## 2H-SnS2
PBE+D3(BJ) results
bulk modulus: 37 GPa
expt.: bulk modulus = 29 GPa (berndtite, single crystal, linear P-V fit to 5 GPa, static compression)

## rock salt SrTe
PBEsol results
bulk modulus: 36 GPa
expt.: bulk modulus = 40 GPa (powder, high-pressure X-ray diffraction)

## VNbCN in P3m1
PBEsol results
bulk modulus: 321 GPa

## CoCuAl2 in Fm-3m
PBEsol results
bulk modulus: 162 GPa

## TiNbC2 in P4/mmm
PET-OMAD-S (machine-learned potential) results
bulk modulus: 256 GPa

## Hf2Li in I4/mmm
PBEsol results
bulk modulus: 48 GPa

## antifluorite Na2Te, at 2 GPa
PBEsol results
bulk modulus: 28 GPa

## TaVC in P3m1
PBEsol results
bulk modulus: 249 GPa

## TiRuAgGa in I-4m2
PBEsol results
bulk modulus: 177 GPa

## Na2LiCo3O6 in C2/m
PBEsol results
bulk modulus: 154 GPa

## BAs in P-6m2
rev-vdW-DF2 results
bulk modulus: 59 GPa
expt.: BAs (zinc blende, F-43m): bulk modulus = 148 GPa

## InAlP2 in P-4m2
PBEsol results
bulk modulus: 77 GPa

## Ag2BrCl in P4/mmm
GFN1-xTB (tight binding) results
bulk modulus: 56 GPa

## AlPSe4 in I-4
PBEsol results
bulk modulus: 21 GPa

## VWSi4 in Cmmm
r2SCAN results
bulk modulus: 210 GPa

## TiTa2 in Cmcm
PBEsol results
bulk modulus: 173 GPa

## zinc blende BSb
LDA results
bulk modulus: 111 GPa

## LuS in Fm-3m, on the lattice of LaS
r2SCAN results
bulk modulus: 18 GPa

## Li2AgSn in F-43m
PET-OMAD-S (machine-learned potential) results
bulk modulus: 52 GPa

## GaScN2 in R-3m, on the lattice of GaAlN2
PET-MAD-S 1.6 (machine-learned potential) results
bulk modulus: 438 GPa

## HgZnSe2 in P3m1
LDA results
bulk modulus: 62 GPa

## Li in Im-3m
PBEsol results
bulk modulus: 14 GPa
expt.: bulk modulus = 11.556 GPa (isothermal, piston-cylinder compression)

## Ta2NbN3 in R32
MACE-MPA-0 (machine-learned potential) results
bulk modulus: 407 GPa

## TaVN in P4/nmm
PET-OMAD-S (machine-learned potential) results
bulk modulus: 269 GPa